LDA gives tetragonal K4LiAg3Se4 (No. 121) an energy of mixing from KAgSe and KLiSe in the P4/nmm structure of -5.823 meV/atom. r2SCAN predicts that tetragonal Nb2Pd9Bi (No. 123) has a density of states within about 0.4 eV of the Fermi level of 0.660 states/eV per atom. DD-RSH-CAM gives SrZnO2 (R-3m) a computed band gap of 5.37 eV. In the lab, SrZnO2 (Pnma) shows a band gap of 3.95 eV (nanostructure, optical absorption edge). PET-MAD-S 1.6 (machine-learned potential) predicts that a neutral Pd vacancy (site 1 of 3) in orthorhombic Pd5CuSn2 (No. 55) (32-atom supercell, referenced to the pure elements) has a defect formation energy of 1.20 eV. MACE-MPA-0 (machine-learned potential) gives a (10-11) slab of rhombohedral Hf4C3 (No. 166) (thickness t = 11.3 Å) a surface energy of 2.93 J/m². r2SCAN gives cubic ordered TiRu2Sn0.25Ge0.75 (No. 221) an energy of mixing from TiRu2Ge and TiRu2Sn in the Fm-3m structure of 12.56 meV/atom. r²SCAN+SOC predicts that the (110) surface of V3W5 (P4/mmm) (6.5 Å film) (remark: doubtful: it includes the strain energy of another functional's geometry) has a surface energy of 3.43 J/m². r2SCAN predicts that the (11-20) surface of Sc2SbS (R3m) (3.7 Å film) has a surface energy of 0.79 J/m². r2SCAN predicts that Mo6CuPt (Pm-3) has a density of 11.46 g/cm³, a mean distance to the nearest neighbour of 2.514 Å, a lattice constant a of 4.944 Å, a mean distance from Pt to its 12 nearest neighbours of 2.773 Å and a mean distance from Cu to its 12 nearest neighbours of 2.754 Å. r2SCAN predicts that the (001) surface of LuVO4 (P2/c) (5.1 Å film) (remark: doubtful: it includes the strain energy of another functional's geometry) has a surface energy of 0.57 J/m². PBEsol predicts that neutral antisite Ga on the In sublattice in orthorhombic ordered In0.5Ga0.5S0.5Se0.5 (No. 31) (periodic cell with 32 atoms) has a mean outward shift of the defect site's first shell of neighbours of -0.134 Å and a largest shift of a host atom of 0.188 Å. rMS-RPBEl predicts that orthorhombic Ag8Au2Sn2Bi3Sb (No. 42) (remark: doubtful: it includes the strain energy of another functional's geometry) has an energy of mixing from Ag4AuSnSb2 and Ag4AuSnBi2 in the P-4m2 structure of 0.262 meV/atom.